Calculated properties

Compound, Space group, System, measured, Method, Remark, Result
Ag2HgSnSe2S2, "C2, no. 5", carriers: holes, -, "HSE06 with spin-orbit coupling where it matters, averaged at 300 K, over all directions", -, mean hole mass in HSE06 0.87 mₑ
RuAsTe, "P2_1/c, no. 14", -, -, DFT-r2SCAN, -, volume 19.9 Å³ per atom
cadmium manganese telluride (Cd2MnTe3), "P3m1, no. 156", -, -, "r2SCAN+rVV10, with PBEsol+U's ε∞", -, static dielectric constant 10.7
Ti6Ge3As2, "Ibam, no. 72", -, -, DFT-r2SCAN, -, "phonon-limited resistivity at 300 K along the best direction in r2SCAN, with any correction for spin-orbit coupling 103.49 μΩ cm; product of density and phonon-limited resistivity at 300 K 1000.9 μΩ cm g/cm³"
cesium samarium cadmium selenide (CsSmCdSe3), "Cmcm, no. 63", -, -, r2SCAN+rVV10, -, shear modulus 17 GPa; Young's modulus 42 GPa
rubidium indium tungsten oxide (RbInW2O8), "P-3m1, no. 164", -, -, "an independent-particle absorption spectrum (r2SCAN, shifted to HSE06's gap)", -, calculated height of the onset of absorption above the band gap 0.15 eV; birefringence at 589 nm 0.039; refractive index at 589 nm 1.73
A15 V3Ir, -, -, -, "derived from Eliashberg theory (on r2SCAN's linear response, with PBEsol's spin-orbit correction)", -, depairing current density without defects 0.00 MA/cm²
aluminum vanadium oxide (Al2VO5), "C2/c, no. 15", temperature: 300, -, Boltzmann equation in r2SCAN+U, without scattering by spins, mean lattice thermal conductivity in r2SCAN+U at 300 K 14.91 W/(m K); lattice thermal conductivity in its worst direction at 300 K by the Boltzmann equation in r2SCAN+U 14.43 W/(m K); ratio of the best direction's lattice thermal conductivity to the worst's at 300 K by the Boltzmann equation in r2SCAN+U 1.10
Ca4SiO6, "R-3c, no. 167", -, -, DFT-HSE06, -, calculated least direct gap 5.98 eV
hafnium zirconium nitride (HfZr5N6), "C2/m, no. 12", compare: mixture, -, PBEsol against the same mixture relaxed again, -, energy in PBEsol above the mixture of its competing phases 11 meV per atom
strontium niobium oxide (Sr2Nb2O7), "C2/m, no. 12", -, "Sr2Nb2O7 (Cmc21): highest zone-centre phonon = 864.9 cm⁻¹ (300 K, Raman scattering)", DFT-r2SCAN, without LO-TO splitting, highest zone-center phonon frequency 868 cm⁻¹
(1 0 1) In4GeSb2Te surface, "I-42m, no. 121", -, -, DFT-r2SCAN, -, surface energy 0.51 J/m²